DFT results

Q: What does PBE give for Nb2AsP (space group Imm2, no. 44) (+1% biaxial strain in the (001) plane, other dimensions held)?
A: The energy relative to the unstrained structure is 4.259 meV/atom and the average in-plane stress (tensile positive) is 4.227 GPa.

Q: What does CHGNet 0.3.0 (machine-learned potential) give for Ba2ScNbO6 (space group Pmm2, no. 25)?
A: The mean atomic volume is 14.6 Å³/atom.

Task: estimate the HSE03 result for CeHfO4 (space group C2/c, no. 15).
Answer: calculated bandgap 3.36 eV

Q: What does revPBE+SOC give for TiMoN2 (space group P6_3/mmc, no. 194) (at 4 GPa)?
A: The mean atomic volume is 9.9 Å³/atom.

Task: estimate the SevenNet-l3i5 (machine-learned potential) result for CdZnO2 (space group Pmc2_1, no. 26).
Answer: VRH shear modulus G 26.72 GPa, E_VRH 74.27 GPa, Poisson's ratio (Voigt–Reuss–Hill average) 0.390, isotropic aggregate VP 4.981 km/s, transverse acoustic velocity vT in polycrystalline form 2.116 km/s and Debye characteristic temperature from elastic data 291.4 K

Task: estimate the LDA result for HfTi7N8 (space group P2/m) (-1.5% biaxial strain in the (100) plane).
Answer: mean atomic volume 9.2 Å³/atom

Q: What does r2SCANh give for VFeP2S6 (space group C2, no. 5)?
A: The largest single-site spin moment (m_max) is 3.413 Bohr magnetons.

Q: What does r2SCAN+SOC give for L12 LaPd3?
A: The single-crystal elastic constant C44 is 49.95 GPa, the Poisson's ratio (Voigt–Reuss–Hill average) is 0.322, the isotropic aggregate VP is 4.221 km/s, the transverse acoustic velocity vT in polycrystalline form is 2.164 km/s and the Debye characteristic temperature from elastic data is 272.7 K.

Q: What does revPBE give for Cs2PtAuF6 (space group Fm-3m, no. 225)?
A: The density of states within about 0.2 eV of the Fermi energy is 0.181 states/eV per atom.

Task: estimate the r2SCAN result for Zn2SnGeO6 (space group C2/m, no. 12) (+2% uniaxial strain along [001]).
Answer: longest center-to-vertex distance in the Ge coordination polyhedron 1.988 Å and mean transverse strain ε_trans -0.270 %

Task: estimate the PBE0 result for InGa2B2As5 (space group I-4m2, no. 119) (on the lattice of InGa2B2P5).
Answer: calculated Eg^dir 1.493 eV

Q: What does PET-MAD-S 1.6 (machine-learned potential) give for Hf4Zr3C3N4 (space group I4mm) (+2% uniaxial strain along [100], other dimensions held)?
A: The energy relative to the unstrained structure is 5.853 meV/atom and the uniaxial stress (+ tensile, − compressive) is 7.626 GPa.

Task: estimate the PBEsol result for AgSbSe2 (space group P4/mmm) (-0.75% uniaxial strain along [110]).
Answer: mean atomic volume 22.5 Å³/atom

Q: What does GLLB-SC give for In2AlP3 (space group P3m1, no. 156) (-0.8% uniaxial strain along [0001])?
A: The average electron effective mass is 0.13 mₑ.

Task: estimate the PBE+U result for EuBF4Cl (space group Pmn2_1, no. 31).
Answer: magnetic moment 1.00 μB per atom

Q: What does LDA give for SiC (space group R-3m)?
A: The mean atomic volume is 10.8 Å³/atom.
When SiC (24-layer polytype, R3m) is measured, the volume is 10.37 Å³/atom (diffraction).